DFT results

compound	symmetry	case	theory	remark	theoretical smallest direct gap [eV]	lab value
fluorite TiO2	-	-	DFT-PBE	-	1.800	TiO2 (anatase, I41/amd): smallest direct gap 3.5 eV
HfZr3O8	I-42m	-1.2% biaxial strain in the (001) plane	PBE0	-	6.736	-
BaB2S4	Cc	biaxially strained by +2.4% in the (100) plane	HSE06@PBE	-	3.741	-
HfSiO4	Cmmm	-	GW (G0W0 from LDA)	-	4.029	-
hexagonal LaH3O3	P63/m	-	DFT-r2SCAN	-	4.168	-
HfSnS2Se2	P3m1	-	GW (G0W0 from PBE)	-	2.005	-
Zn4SiGe3N8	P1	-2.4% uniaxial strain along [010]	DFT-PBE	-	1.869	-
Te2MoO9	Cmmm	-	HSE06@PBE	-	2.677	-
ZrSn3S8	-	sheet, +1.5% uniaxial strain in its plane, at right angles to a shortest lattice vector, other dimensions held	PBE0@PBE	-	2.775	-
CdPSe3	R-3	biaxially strained by -2% in the (0001) plane	rev-vdW-DF2	-	1.398	-
WMoSTe3	P3m1	-2% biaxial strain in the (0001) plane	PBEsol0	-	1.678	-
Hf3Si3N8	Imm2	at p = 8 GPa	HSE06@PBE	-	3.452	-
TiSi2O6	C222	biaxially strained by -1.5% in the (100) plane	DFT-PBEsol	-	4.386	-
ordered CuIn0.5Ga0.5O2	P-3m1	at p = 3 GPa	revTPSS	-	1.141	-
ordered Sn0.5Ge0.5Se	Pmc21	-	DFT (LDA)	-	0.698	-
ordered AlTe0.5Se0.25S0.25	P3m1	at p = 8 GPa	GW (G0W0 from PBEsol)	-	2.156	-
1T-SnSe2	-	-	DFT-HSE06	-	1.388	smallest direct gap 1.97 eV (CdI2 type, single crystal, 77 K, allowed direct transitions, optical absorption edge)
ordered Mg0.5Cd0.5Se0.75Te0.25	Cm	-	DFT-PBE	-	1.019	-
ordered ZnS0.25Se0.5Te0.25	Pmm2	uniaxial strain ∥ [100]: +2%, transverse dimensions constant	HSE03	-	1.841	-
SnO2	Pccn	-	DFT-PBE	-	0.498	SnO2 (P42/mnm): band gap 3.6 eV (bulk)
InGaN2	P-4m2	-2% biaxial strain in the (001) plane	DFT-PBE	-	0.239	In0.5Ga0.5N (alloy, wurtzite, P63mc): band gap 1.75 eV (film, 295 K, optical absorption)
ordered ZrGe0.5Si0.5O4	I-4	-	vdW-DF-cx	-	4.176	-
CSi3	P3m1	biaxially strained by +1.2% in the (0001) plane	GFN1-xTB (tight binding)	doubtful: the gap is so narrow that the bands may be crossed or inverted	0.036	-
tetragonal LiInO2	-	-	rSCAN	-	3.207	-